First-principles data

PET-OMat-S (machine-learned potential) gives ordered Li₆W₀.₅Mo₀.₅N₄ (#115) a V/N of 10.0 Å³/atom.
DFT-PBE gives 6H-SiC a V/N of 10.5 Å³/atom. In the lab, SiC (P63mc) shows a volume of 10.36 Å³/atom (6-layer polytype, diffraction).
SevenNet-0 (machine-learned potential) gives Zr₃Si₃N₈ (#146) a V/N of 12.3 Å³/atom.
DFT-PBEsol gives Ta₃Nb₄C₇ (#12) a V/N of 11.0 Å³/atom.
DFT (r2SCAN) gives NaLaHfSnO₆ (#82) (+1.6% uniaxial deformation along [110]) a V/N of 13.1 Å³/atom.
PET-OMat-S (machine-learned potential) predicts that AgSn₂ (#225) has a V/N of 26.1 Å³/atom.
PBE+U gives Ho₃Mn₂O₇ (#63) a V/N of 12.7 Å³/atom.
DFT-PBE predicts that ordered GaP₀.₅Sb₀.₅ (#115) (biaxially strained by -1.2% in the (001) plane) has a V/N of 24.8 Å³/atom.
GFN1-xTB (tight binding) gives ordered AlP₀.₇₅As₀.₂₅ (#115) a V/N of 21.5 Å³/atom.
DFT-PBEsol predicts that In2AlAs3 (P3m1) (-2.4% uniaxial strain along [11-20]) has a V/N of 26.0 Å³/atom.
PET-OMAD-S (machine-learned potential) predicts that ordered Sn₀.₅Ge₀.₅ (#216) has a V/N of 28.5 Å³/atom.
DFT-PBEsol predicts that SiO₂ (#198) (+2.4% uniaxial deformation along [110]) has a V/N of 15.9 Å³/atom. When unstrained SiO2 (P213) is measured, the volume is 15.29 Å³/atom (diffraction).
GFN1-xTB (tight binding) gives ordered W₀.₅Mo₀.₅Se₃ (#51) (P = 1 GPa) (remark: doubtful: it relaxed to a cell whose proportions differ from the given one's by over 8%) a V/N of 30.5 Å³/atom.
DFT-PBE gives β′-CuZn a V/N of 13.0 Å³/atom. When CuZn (Pm-3m) is measured, the volume is 12.77 Å³/atom (diffraction).
DFT-PBEsol gives ordered GeSe₀.₅Te₀.₅ (#8) (biaxially strained by +1% in the (010) plane) a V/N of 24.4 Å³/atom.
DFT (r2SCAN) predicts that Ti₄CN₃ (#65) (biaxially strained by -2% in the (001) plane) has a V/N of 9.4 Å³/atom.